Calculated properties

DFT-LDA predicts that Ti3MoRu2 [Cmmm, #65] has a calculated E_g of 0.00 eV.
r2SCAN meta-GGA gives Mo3V [Cmcm, #63] a calculated E_g of 0.00 eV.
HSEsol gives MgCd3Te4 [P-4m2] (on the lattice of MgZn3Te4) a calculated E_g of 2.29 eV.
DFT-LDA gives MgGa2GeN4 [I-42m, #121] (same cell size and shape as MgAl2GeN4) a calculated E_g of 2.62 eV.
HISS gives Pb5SnTe6 [C2/m, #12] (under biaxial strain of +2.25% in the (100) plane) a calculated E_g of 0.82 eV.
evGW0@PBEsol predicts that Rb3PSe4 [I-43m, #217] (same cell size and shape as Rb3SbSe4) has a calculated E_g of 3.69 eV.
GAM gives ZnCuAl [Ama2, #40] (same cell size and shape as AuCuAl) a calculated E_g of 0.00 eV.
HSE06 hybrid DFT gives LaNiN [P4_2/mmc, #131] a calculated E_g of 0.00 eV.
DFT-LDA predicts that ZnNbF6 [P312, #149] (at 15 GPa) has a calculated E_g of 0.00 eV.
DFT (PBEsol) predicts that YNiRh [P-6m2, #187] has a calculated E_g of 0.00 eV.
BEEF-vdW gives AlInWO6 [P312, #149] (under biaxial strain of -1% in the (10-10) plane) a calculated E_g of 2.20 eV.
HSE06 hybrid DFT gives TiZr2N3 [P6_3/mmc, #194] a calculated E_g of 0.00 eV.
sX-LDA gives rock-salt CdS [Fm-3m] (+1% uniaxial strain along [110], other dimensions held) a calculated E_g of 0.93 eV. Experiment gives unstrained CdS (greenockite, P63mc) a band gap of 2.4 eV.
SCAN+rVV10 predicts that SrNbNiAs2 [I-4m2, #119] has a calculated E_g of 0.00 eV.
HSE06 hybrid DFT predicts that Ba2CuZnGe2 [P-6m2, #187] (same cell size and shape as Ba2CuZnSn2) has a calculated E_g of 0.00 eV.
r2SCAN+rVV10 gives WCo [Pmma] (+0.75% biaxial strain in the (001) plane) a calculated E_g of 0.00 eV.
r2SCAN+rVV10 predicts that Rb7LiO4 [P-43m] has a calculated E_g of 1.68 eV.
DFT-LDA gives Ge4Si3C [Pm, #6] (under biaxial strain of -3.6% in the (100) plane) a calculated E_g of 0.00 eV.
r2SCAN meta-GGA predicts that NaAcPb2Se4 [I4/mmm, #139] has a calculated E_g of 1.19 eV.
HSE06 hybrid DFT gives RbAuC2 [P4/mmm, #123] a calculated E_g of 2.90 eV.
HISS predicts that Rb2SrSn2Se4 [C2/m, #12] has a calculated E_g of 1.31 eV.
vdW-DF3-opt2 gives Zn3Al [Pm-3m, #221] a calculated E_g of 0.00 eV.
HSE06 hybrid DFT predicts that MgZn5CdO7 [Cm, #8] has a calculated E_g of 2.33 eV.
r2SCANh gives RbSnInBr4Cl2 [C2, #5] (-2.4% (001) biaxial strain, out-of-plane dimension fixed) a calculated E_g of 2.98 eV.
r2SCAN meta-GGA predicts that NbRu2Ga [Fm-3m, #225] (same cell size and shape as VRu2Ga) has a calculated E_g of 0.00 eV.
GAM gives LiRh2Al [Fm-3m, #225] a calculated E_g of 0.00 eV.
HSE06 hybrid DFT predicts that Ta2Ru3In [P4/mmm, #123] has a calculated E_g of 0.00 eV.
HSE06 hybrid DFT gives TaV3C2N2 [P3m1, #156] a calculated E_g of 0.00 eV.
HSE06 hybrid DFT gives KYS2 [R-3m, #166] (under biaxial strain of -1% in the (11-20) plane) a calculated E_g of 3.28 eV. As measured, KYS2 (R-3m) has a band gap of 4.01 eV (doped, band edge in photoluminescence excitation).
PBEsol+SOC predicts that CaZn [P4/mmm, #123] (same cell size and shape as EuZn) has a calculated E_g of 0.00 eV.
OFR2 gives SiSn [R-3m] (+0.5% uniaxial strain along [0001]) a calculated E_g of 0.00 eV.
r2SCAN+D3(BJ) predicts that ZrTe [P4/nmm] (+2.4% biaxial strain in the (001) plane) has a calculated E_g of 0.00 eV.